We ran HSE06 on GaZr$_2$ (I4/mcm) and found that its a-axis length is 6.703 Å and its c lattice constant is 5.439 Å. In experiments on it, a = 6.708, c = 5.437 Å (diffraction).
We ran revTPSS on cubic B$_6$Si and found that its mean atomic volume is 10 Å3/atom. In experiments on B6Si (Pm-3m), the volume is 10.06 Å³/atom (diffraction).
We ran B3LYP on chalcopyrite P$_2$SnZn (I$\bar{4}$2d) and found that its calculated bandgap energy is 1.6 eV. Experiment gives it a band gap of 1.66 eV (298 K, direct).
We ran optB86b-vdW on rhombohedral AlO$_3$Pr and found that its incompressibility is 196 GPa.
When Au2HfAl (Fm-3m) is calculated with MACE-MPA-0 (a learned potential that was trained on PBE), at its own relaxed structure and not DFT's, the mean atomic volume is 18 Å3/atom.
When Mo (Im-3m) is calculated with PBE, the aggregate shear modulus is 119 GPa, the E$_{iso}$ is 310 GPa, the effective isotropic Poisson ratio is 0.303, the elastic modulus C$_{11}$ is 465 GPa, the elastic modulus C$_{12}$ is 160 GPa and the elastic modulus C$_{13}$ is 160 GPa. When it is measured, the shear modulus is 123 GPa (bcc), the Young's modulus is 330 GPa (bcc), the Poisson's ratio is 0.32 (isotropic), the C11 is 441 GPa (single crystal, 293 K) and the C12 is 172.4 GPa (single crystal, 298 K, adiabatic).
When diopside (CaMgSi2O6) (C2/c) is calculated with optB88-vdW, the incompressibility is 113 GPa. Experiment gives it a bulk modulus of 113 GPa (diopside, single crystal, isothermal, static compression).
When YAG (Al$_5$O$_{12}$Y$_3$) (r2SCAN-optimized structure) is calculated with r2SCAN with independent particles and HSE06's gap, at long wavelengths, the index of refraction is 1.79 and the optical birefringence is 0.000. Experimentally, it has a refractive index of 1.823 (garnet, at 1064 nm).
When B2 TiRu (Pm-3m) is calculated with HSE06, the a-axis length is 3.057 Å. Measurements on TiRu (Pm-3m) find a = 3.06 Å.
We ran vdW-DF-cx on La2MgTiO6 (P21/c) and found that its mean atomic volume is 12 Å3/atom. Experiment gives it a volume of 12.10 Å³/atom (diffraction).
We ran vdW-DF-cx on S$_4$TaTl$_3$ (I$\bar{4}$3m) and found that its a-axis length is 7.613 Å. In the lab, it shows a = 7.67 Å (diffraction).
We ran vdW-DF2 on CsLiO$_4$S (Pnma) and found that its calculated bandgap energy is 5.0 eV.